Computed values

Formula, Space group, Theory, Remark, Top optical phonon [cm⁻¹], observed
RbNa5B6O12, C2, r2SCAN, without LO-TO splitting, 1573, -
orthorhombic LiBe3AlS5, Pna2_1, r2SCAN, without LO-TO splitting, 616, -
tetragonal B2SO6, I-42d, r²SCAN+rVV10, without LO-TO splitting, 1281, -
tetragonal Tl3HgBr5, P4/mmm, r²SCAN+rVV10, without LO-TO splitting, 197, -
cubic Mg3Si6P8, P4_332, r²SCAN+rVV10, without LO-TO splitting, 529, -
monoclinic PbBrCl3, C2/m, r²SCAN+rVV10, without LO-TO splitting, 296, -
Ga2S3, Pmmn, r²SCAN+rVV10, without LO-TO splitting, 445, "Ga2S3 (Cc): highest zone-centre phonon 407 cm⁻¹ (powder, Raman scattering)"
monoclinic calcium thiocyanate, P2_1/c, r2SCAN, without LO-TO splitting, 2123, -
monoclinic RbBe2F5, C2, r2SCAN, without LO-TO splitting, 969, -
trigonal NaLiB2C2N2H6, P-3m1, HSE06, without LO-TO splitting, 2536, -
orthorhombic LiBaBr3, Ama2, r²SCAN+rVV10, without LO-TO splitting, 308, -
cubic perovskite CsCaF3, Pm-3m, HSE06, without LO-TO splitting, 345, -
trigonal CsLuMo2O8, P-3m1, r2SCAN, without LO-TO splitting, 975, -
orthorhombic NaLiTeO4, Pmc2_1, r2SCAN, without LO-TO splitting, 790, -
SmBiV2O8, I-4, r2SCAN, without LO-TO splitting, 839, -
monoclinic KBeBO3, C2/m, r²SCAN+rVV10, without LO-TO splitting, 1314, -
V2MoO8, Cm, r2SCAN, without LO-TO splitting, 1008, -
orthorhombic NaAcTi2O6, Amm2, r2SCAN, without LO-TO splitting, 790, -
rhombohedral Sc3In3SnSe7, R3, r²SCAN+rVV10, without LO-TO splitting, 265, -
rhombohedral PbHgSnTe3, R3m, r²SCAN+rVV10, without LO-TO splitting, 153, -
Bi4Re2O13, P21, r²SCAN+rVV10, without LO-TO splitting, 992, -
LiCuMgS2, P3m1, r2SCAN, without LO-TO splitting, 379, -
tetragonal ZnBr2O4, I-42d, r2SCAN, without LO-TO splitting, 740, -
monoclinic NaPa3O8, C2/m, r²SCAN+rVV10, without LO-TO splitting, 662, -
tetragonal calcium tetrafluoroborate, I4/m, r²SCAN+rVV10, without LO-TO splitting, 1053, -
monoclinic mercury diiodate, P2_1/c, r²SCAN+D4, without LO-TO splitting, 781, -
trigonal RbKWO4, P3m1, r2SCAN, without LO-TO splitting, 955, -
tetragonal Rb2CuRhBr6, I4/m, r²SCAN+rVV10, without LO-TO splitting, 223, -
trigonal BaSbAsO6, P312, r2SCAN, without LO-TO splitting, 697, -
Sc3SbO6, P-3, r²SCAN+D4, without LO-TO splitting, 759, -
PbTiO3, R-3c, r²SCAN+rVV10, without LO-TO splitting, 810, "PbTiO3 (tetragonal perovskite, P4mm): highest zone-centre phonon 626.8 cm⁻¹ (ceramic, 300 K, unpolarised Raman)"
YMg3Al5Si3N12, P1, r2SCAN, without LO-TO splitting, 979, -